First-principles data

crystal, space group, system, method, remark, result, experiment
CoCr2Te4, -, "film, in (001) orientation,, about 12 Å thick (on the ordered crystal's own axes), with S for the outermost Te", DFT-HSE06, -, density of states within about 0.2 eV of the Fermi energy 0.228 states/eV per atom; spin polarization around the Fermi energy 79.02 %; largest local magnetic moment (spin contribution) 3.386 Bohr magnetons, -
Hf2ZrS3Se3, R3, -, TASK, -, average electron effective mass 0.62 m0, -
Cs2AuAs, Cmcm, -, r2SCAN+D3(BJ), doubtful: it includes the strain energy of another functional's geometry, ΔEf -0.61 eV atom⁻¹, -
Mo3Zn, Pm-3n, "neutral O in an interstitial position (O_i), 32-atom cell", DFT-PBEsol, -, density of states within about 0.4 eV of the Fermi energy 0.654 states/eV per atom, -
Ag6Cu, R-3m, -, HISS, -, density of states within about 0.2 eV of the Fermi energy 0.226 states/eV per atom, -
Zr4NO, I41md, "(110) surface, 8.0 Å film", vdW-DF3-opt2, doubtful: it includes the strain energy of another functional's geometry, E_surf 2.49 J m-2, -
LaPtAs, I41md, "(110) surface, 7.4 Å film", WC, -, electron affinity (EA) 3.38 eV, -
Ge10Si5C, Pm, "In substituting for Ge (site 3 of 10), 1 in 20", DFT-HSE06, -, density of states within about 0.4 eV of the Fermi energy 0.083 states/eV per atom, -
Ca5Pt2, C2/c, "(001) surface, 3.7 Å film", DFT-r2SCAN, -, density of states within about 0.2 eV of the Fermi energy 0.444 states/eV per atom, -
In3AlAs4, R-3m, "neutral As vacancy (next to 3 Al and 3 In), 32-atom cell", optB88-vdW, doubtful, density of states within about 0.4 eV of the Fermi energy 0.410 states/eV per atom, -
CrIr7, Fm-3m, "Co atom occupying a Cr lattice site (CoCr), 1 in 4", DFT-r2SCAN, "doubtful: the cells may be in different spin or electronic states, so their differences needn't come from the stated change", substitution energy 1.10 eV, -
Ca2Au3Zn4Al, C222, -, optPBE-vdW, -, density of states within about 0.4 eV of the Fermi energy 0.437 states/eV per atom, -
NbSn2S6, -, "neutral S antisite on the Sn site (SSn) in a sheet, 27-atom cell, from the pure elements", DFT (LDA), doubtful: it includes the strain energy of another functional's geometry, energy of formation 2.28 eV, -
SrMgAuAg, R3m, -, PET-OMAD-S (machine-learned potential), -, atomic volume 24.5 A^3/atom, -
HgZnTe2, Pmn21, "(100) surface, 6.6 Å film", r2SCAN+rVV10, -, ionisation energy 5.28 eV, -
thallium(I) orthoborate, P63/m, "Ga atom occupying a B lattice site (GaB), 1 in 4", mBEEF, doubtful: it includes the strain energy of another functional's geometry, substitution energy 2.63 eV, -
Cs2PaF7, C2/c, "neutral H in an interstitial position (H_i), 40-atom cell", vdW-DF2, "doubtful: differences from other cells or methods may come from unequal k-meshes, smearings or other settings", largest local magnetic moment (spin contribution) 0.383 Bohr magnetons, -
UIr2Si2, P4/nmm, "(100) surface, 4.1 Å film", rVV10, not the ground state, density of states within about 0.2 eV of the Fermi energy 0.920 states/eV per atom; spin polarization around the Fermi energy 52.40 %; largest local magnetic moment (spin contribution) 1.703 Bohr magnetons, -
Hf2N2O, I4/mmm, -, WC, -, calculated largest energy gap near the Fermi level 1.790 eV; calculated HOMO-LUMO energy gap ΔEHL 1.790 eV, -
BaRu2O6, Pbam, "(010) surface, 10.1 Å film", DFT-HSE06, doubtful: it includes the strain energy of another functional's geometry, E_surf 0.94 J m-2, -
NbPt3, P21/m, "Mn substituting for Pt (site 1 of 4), 8.33% Mn", v2-sregTM, -, density of states within about 0.4 eV of the Fermi energy 0.539 states/eV per atom; spin polarization around the Fermi energy -14.74 %; total spin magnetic moment of the cell 3.279 Bohr magnetons; largest local magnetic moment (spin contribution) 3.459 Bohr magnetons, -
Ti9NbZn2, P4/mmm, "Hf atom occupying a Ti lattice site (HfTi) (site 2 of 4), 1 in 18", HSEsol, -, density of states within about 0.4 eV of the Fermi energy 0.865 states/eV per atom, -
VPt2Pd6, Fmmm, -, MS-PBEl, -, density of states within about 0.2 eV of the Fermi energy 1.065 states/eV per atom, -
Y8CP3Se3, R-3m, -, DFT-HSE06, -, density of states within about 0.4 eV of the Fermi energy 0.394 states/eV per atom, -
LaYInGa, F-43m, "(110) surface, 5.3 Å film", DFT-HSE06, -, work function Φ 3.13 eV, -
Mg14ZnSi, P-6m2, "neutral Mg-site vacancy (VMg) (next to 10 Mg and 2 Si), 32-atom cell, from the pure elements", DFT-r2SCAN, -, energy of formation 0.69 eV, -
argentic oxide, C2/c, -, DFT-r2SCAN, -, atomic volume 14.8 A^3/atom, volume = 13.33 Å³/atom (diffraction)
Ti6FeIn2, P-62m, -, DFT (LDA), -, density of states within about 0.4 eV of the Fermi energy 1.281 states/eV per atom, -
sillimanite (Al2SiO5), Pnma, "Au atom occupying an Al lattice site (AuAl) (4-fold site), 1 in 8", DFT-r2SCAN, -, calculated largest energy gap near the Fermi level 4.050 eV; calculated HOMO-LUMO energy gap ΔEHL 0.564 eV, "undoped Al2SiO5 (Pnma): band gap = 9.1 eV (single crystal, XPS valence edge plus core-level electron energy loss onset)"
Y6Rh5Ga, Immm, "(001) surface, 7.2 Å film", vdW-DF-C09, -, work function Φ 3.14 eV, -
MgO2, Pa-3, "Br substituting for Mg, 1 in 8", DFT-r2SCAN, -, substitution energy 10.21 eV, -
Al5N4P, I-4m2, "neutral N interstitial, 50-atom cell", DFT (LDA), -, density of states within about 0.4 eV of the Fermi energy 0.065 states/eV per atom, -